Simulation summary

According to DD-PBE0, Sr2AlNbO6 (Fm-3m) has a calculated energy band gap of 5.15 eV. According to HSE06, Cs2 H6 Sn1 (No. 225) has a calculated energy band gap of 2.77 eV. According to evGW@r²SCAN, ordered Cd0.5Hg0.5Se (No. 8) has a calculated energy band gap of 0.42 eV. At the HSE06 level, Au1 Pd1 Zn10 (No. 12) shows a calculated energy band gap of 0.00 eV. According to GW (G₀W₀@HSE06), Br1 Cl2 H1 Rb4 (No. 10) (-1% uniaxial deformation along [100]) has a calculated energy band gap of 6.34 eV. According to HSE06, Nb1 Sb1 V2 (No. 40) (lattice fixed to that of Ti2NbSb) has a calculated energy band gap of 0.00 eV. At the HSE06 level, Au1 Sc4 Zn3 (No. 123) shows a calculated energy band gap of 0.00 eV. According to HSE06, ordered Hf0.5Zr0.5O2 (No. 65) ((100) in-plane biaxial strain of +1.5%, no out-of-plane cell relaxation) has a calculated energy band gap of 5.10 eV. At the HSE06 level, 4H-Ag (No. 194) ((0001) in-plane biaxial strain of +2%, no out-of-plane cell relaxation) shows a calculated energy band gap of 0.00 eV. In experiments on unstrained Ag (Fm-3m), the band gap is 0 eV (a metal, no gap). At the GLLB-SC level, Al2 As1 Ga1 P2 (No. 156) (+0.75% (0001) biaxial strain) shows a calculated energy band gap of 2.50 eV. According to HSE06, C1 Nb1 Ta1 (No. 11) has a calculated energy band gap of 0.00 eV. At the r²SCAN+D3(BJ) level, GaAl3As2PSb (Pm) (+1% biaxial strain in the (001) plane) shows a calculated energy band gap of 0.57 eV. According to HSEsol, Cd1 K1 Li1 Se2 (No. 156) has a calculated energy band gap of 1.91 eV. At the LDA (VWN) level, Hf1 N2 V1 (No. 174) (lattice fixed to that of NbVN2) shows a calculated energy band gap of 0.00 eV. At the PBE0 level, InSbS3 (Cmc21) (+2.4% uniaxial strain along [010]) shows a calculated energy band gap of 1.80 eV. According to GAM, Al9 Hf1 Nb1 Ta1 (No. 42) has a calculated energy band gap of 0.00 eV. According to LDA, Al2 Ga1 N2 P1 (No. 119) has a calculated energy band gap of 0.00 eV. According to PBE0, ordered In0.5Al0.25Ga0.25Te (No. 1) has a calculated energy band gap of 1.17 eV. At the GGA-PBEsol level, C49 TiSi2 (+1% (100) biaxial strain) shows a calculated energy band gap of 0.00 eV. In the lab, unstrained TiSi2 (C49, Cmcm) shows a band gap of 0 eV (metallic, no gap). At the r²SCAN+D3(BJ) level, Cd7 S6 Se1 (No. 160) shows a calculated energy band gap of 1.21 eV. According to PBEsol+DMFT, ScNiSi (P-62m) has a calculated energy band gap of 0.00 eV. At the LDA level, Al1 Hf2 O1 (No. 194) (lattice fixed to that of Ti2AlO) shows a calculated energy band gap of 0.00 eV. According to GGA-PBEsol, ordered Ba0.5Ca0.5HOAt (No. 8) has a calculated energy band gap of 2.67 eV. According to HSE06, InGa2P3 (Pmm2) has a calculated energy band gap of 2.03 eV.